Calculated properties

| compound | symmetry | system | theory | volume per atom [A^3/atom] | experiment |
|---|---|---|---|---|---|
| Sc2AlSi2 | Immm | - | DFT-PBEsol | 17.2 | - |
| Y3CuSnS7 | P63 | +3% biaxial strain in the (0001) plane | PET-MAD-S 1.6+D3(BJ) (machine-learned potential) | 21.2 | - |
| wurtzite MgTe | - | - | sX-LDA | 31.6 | volume 33.00 Å³/atom (diffraction) |
| thortveitite-type Lu2Si2O7 | - | biaxially strained by +3% in the (100) plane | PET-MAD-S 1.6 (machine-learned potential) | 12.9 | unstrained Lu2Si2O7 (C2/m): volume 12.51 Å³/atom (293 K, diffraction) |
| Zn2PbO4 | Fd-3m | - | PBEsol+U+SOC | 12.2 | - |
| WPdNi2Ge2 | P4mm | - | DFT-PBEsol | 13.4 | - |
| Al2Cu | Pmmm | - | DFT-PBEsol | 14.3 | Al2Cu (I4/mcm): volume 14.96 Å³/atom (diffraction) |
| MgZn3Se3Te | Amm2 | biaxially strained by -1.5% in the (001) plane | DFT (r2SCAN) | 24.8 | - |